Computed values

chalcopyrite ZnGeP2, -1.5% isotropic strain within the (110) plane by PET-OMat-S (machine-learned potential) → mean atomic volume 20.0 Å³/atom [experiment: unstrained ZnGeP2 (I-42d): volume 20.05 Å³/atom (diffraction)]
rhombohedral Nb2ZnAl3 (R-3m) by MACE-MPA-0 (machine-learned potential) → lowest q = 0 optical phonon frequency ν_opt (minus sign if imaginary) 91.88 cm-1
YbBiO2 (R-3m) by HSE06 (remark: 4f levels left out) → theoretical E_gap 0.00 eV
CsLaIn2Cl6 (R3) by HSE06 → mean atomic volume 39.3 Å³/atom
tetragonal Ru12Al2Ga (I4/m) by PBEsol → mean atomic volume 13.5 Å³/atom
scheelite-type BaWO4, -3.6% [001] uniaxial strain, lateral dimensions fixed by PBEsol → strain energy per atom 6.913 meV atom⁻¹, applied uniaxial stress (σ > 0 for tension) -3.202 GPa
monoclinic V4AgAuS8 (Cm), external pressure of 3 GPa by SevenNet-0 (machine-learned potential) → mean atomic volume 18.5 Å³/atom
tetragonal CrFe6Ni7 (P4/mmm), external pressure of 1.5 GPa by r²SCAN → magnetization M 1.55 Bohr magnetons per atom
ScPd2Ga4 (R-3m), -2% uniaxial strain along [11-20] by r²SCAN → theoretical E_gap 0.00 eV
monoclinic HgSb2SeSCl2 (Cm), -1% isotropic strain within the (100) plane by evGW0@r²SCAN → theoretical Eg^dir 2.412 eV
monoclinic MoCrSb4 (Cm), +2.4% biaxial strain in (001), no Poisson relaxation by PET-OMat-S (machine-learned potential) → strain energy per atom 8.242 meV atom⁻¹, average in-plane normal stress (+ tensile, − compressive) 2.614 GPa
trigonal Nb3Mn5Co3Ga (P3m1) by HSEsol → theoretical E_gap 0.00 eV